First-principles data

Crystal; Symmetry; System; Functional; Remark; Result; measured
tetragonal PtS; -; under +1.5% shear between [001] and [100]; r2SCAN; -; "mean distance to the nearest neighbour 2.320 Å; shortest distance from Pt to its first shell of neighbours 2.320 Å; longest distance from Pt to its first shell of neighbours 2.324 Å"; -
CrB-type NbB; Cmcm; +1.6% biaxial strain in the (001) plane; optB88-vdW; -; volume 11.8 Å³ per atom; unstrained NbB (Cmcm): volume 11.39 Å³/atom (diffraction)
Cu3PdNi4; R-3m; -; r²SCAN+rVV10; doubtful: it includes the strain energy of another functional's geometry; energy of mixing from PdNi and CuNi in the R-3m structure 9.957 meV/atom; -
Ti2Au3; C2/m; -; PBEsol; -; "longitudinal speed of sound in a polycrystal 4.115 km/s; transverse speed of sound in a polycrystal 1.969 km/s; elastic Debye temperature 259.5 K"; -